Calculated properties

According to PBEsol, Ba2FePtO6 (Fm-3m) has a formation energy from the elements of -1.8 eV/atom.
According to r2SCAN, SrCaPtCuAl4 (P1) has a formation energy from the elements of -0.6 eV/atom.
In experiments on ZrO2 (P21/c), the formation enthalpy is -1101 kJ/mol (at 298.15 K). According to r2SCAN, anatase-type ZrO2 (I41/amd) has a formation energy from the elements of -3.8 eV/atom.
At the PBEsol level, ZrPtAl (P-62m) shows a formation energy from the elements of -1.1 eV/atom.
At the PBEsol level, NiFe8Pt3 (P2/m) shows a formation energy from the elements of -0.1 eV/atom.
At the mBEEF level, ReSnS2Se2 (P-3m1) (remark: doubtful: it includes the strain energy of another functional's geometry) shows a formation energy from the elements of 0.0 eV/atom.
At the HSE06 level, MgY2Cu2 (P4/mbm) (remark: doubtful: it includes the strain energy of another functional's geometry) shows a formation energy from the elements of -0.2 eV/atom.
At the PBEsol level, Ta5Mn3 (P4/mmm) shows a formation energy from the elements of -0.2 eV/atom.